crystal & space group & system & experiment & functional & remark & result \\
\hline
ordered Sn$_{0.5}$Ge$_{0.5}$Te(11-20) & R3m, rhombohedral & 4.3 Å film & - & r²SCAN & doubtful: it includes the strain energy of another functional's geometry & surface energy γ 0.2 J/m2 \\
monoclinic molybdenum(IV) telluride & - & - & formation enthalpy = -84 kJ/mol (powder, 298.15 K, quoted from O'Hare and Hope) & PET-OMat-S (machine-learned potential) & doubtful: it includes the strain energy of another functional's geometry & formation energy -0.2 eV per atom \\
triiron nitride (Fe$_3$N) & P6$_3$22, hexagonal & neutral native nitrogen interstitial, 24-atom cell & - & GGA-PBE & - & max. displacement of host atoms 0.067 angstrom \\
ordered Mg$_{0.25}$Zn$_{0.75}$O & Amm2, orthorhombic & - & Mg0.25Zn0.75O (alloy, P63mc): band gap = 3.83 eV (film, optical absorption) & GLLB-SC & - & calculated energy band gap 3.1 eV \\
δ-Ni$_2$Al$_3$(10-10) & - & 10.5 Å film & - & MEAM (force field) & - & surface energy γ 1.7 J/m2 \\
SnCuPF & P4/mmm, tetragonal & silver-on-copper substitution, 25% Ag & - & revPBE & - & density of states within about 0.4 eV of the Fermi energy 0.160 states/eV per atom \\
ordered Ga$_{0.5}$Al$_{1.5}$O$_3$(11-20) & R-3, rhombohedral & 7.3 Å film & - & GGA-PBE & - & E$_{vac}$ − E$_{VBM}$ 7.3 eV \\
Cd$_2$ZnS$_3$ & Cmc2$_1$, orthorhombic & - & - & GGA-PBE & - & length of lattice vector a 4.059 angstrom; unit-cell parameter b 21.34 angstrom; cell length c 6.650 angstrom \\
HfTi$_2$N$_3$ & C2/c, monoclinic & - & - & GGA-PBEsol & - & density of states within about 0.4 eV of the Fermi energy 0.402 states/eV per atom \\
indium(II) sulfide (InS) & R3m, rhombohedral & - & InS (Pnnm): formation enthalpy = -140 kJ/mol (298 K, thermochemical tables) & PBE+D3(BJ) & - & formation energy -0.6 eV per atom \\
AuAg & - & (11-20) surface slab, about 9 Å thick ({110} on the underlying cubic axes), with Li for the outermost Ag & - & GGA-PBE & - & average nearest-neighbor distance 2.822 angstrom; thickness t measured between outermost atomic centres 7.328 angstrom; separation between a replacement atom and the closest atom in the rest of the thin film 2.851 angstrom \\
CaCdF$_4$(100) & Pmmn, orthorhombic & 3.9 Å film & - & GGA-PBE & - & average nearest-neighbor distance 2.252 angstrom; height difference between the highest and lowest nuclei in the film 2.151 angstrom; minimum atomic pair distance r$_{min}$ 2.234 angstrom \\
In6Al & C2/m & (001) surface, 9.4 Å film & - & r2SCAN+D3(BJ)-ATM & doubtful & density of states within about 0.2 eV of the Fermi energy 0.464 states/eV per atom \\
Hf$_3$ZrTi$_2$N$_6$ & P-1, triclinic & ruthenium-on-titanium substitution, 1 in 4 & - & GGA-PBEsol & - & density of states within about 0.4 eV of the Fermi energy 0.364 states/eV per atom \\
Ca$_2$Au$_2$Pb(100) & P4/mbm, tetragonal & 11.9 Å film & - & r²SCAN & doubtful & density of states within about 0.2 eV of the Fermi energy 0.463 states/eV per atom \\
Cd$_2$HgZn$_2$S$_5$ & R3m, rhombohedral & neutral missing sulfur atom (next to 3 Cd and 1 Zn), 30-atom cell, from the pure elements & - & r²SCAN & - & energy of formation 2.8 eV \\
SnPbSSe & - & neutral tin on the lead site in a sheet, 36-atom cell & - & GGA-PBE & doubtful & E$_{vac}$ − E$_{VBM}$ 4.5 eV \\
SnSi$_2$Ge$_3$ & P3m1, trigonal & neutral tin on the germanium site (site 1 of 6), 48-atom cell, from the pure elements & - & GGA-PBEsol & - & energy of formation 0.2 eV \\
cobalt monoaluminide (CoAl) & - & (110) surface slab, about 8 Å thick & - & r²SCAN & - & density of states within about 0.2 eV of the Fermi energy 0.594 states/eV per atom \\
strontium nickel tungstate (Sr$_2$NiWO$_6$) & I4/m, tetragonal & - & ordered moment = 1.9 μB (tetragonal B-site ordered double perovskite, for Ni, 1.5 K, neutron powder diffraction) & GGA-PBEsol & not the ground state & largest atomic spin magnetic moment 1.621 μ_B \\
AlCu & P-6m2 & - & AlCu (η, C2/m): density = 5.31 g/cm³ & r²SCAN & - & length of lattice vector a 2.745 angstrom; cell length c 4.058 angstrom; calculated density 5.677 g/cm3; average nearest-neighbor distance 2.575 angstrom; minimum atomic pair distance r$_{min}$ 2.575 angstrom \\
rock-salt lutetium monobismuthide(001) & Fm-3m, cubic & 9.3 Å film & - & revPBE & doubtful & density of states within about 0.2 eV of the Fermi energy 0.128 states/eV per atom \\
IrNiSi$_2$ & Pmm2, orthorhombic & - & - & GGA-PBE & doubtful: it includes the strain energy of another functional's geometry & formation energy -0.5 eV per atom \\
Hf3SnSi2Ge2O16 & Pmm2 & - & - & GGA-PBEsol & - & cell volume per atom 10 A^3/atom \\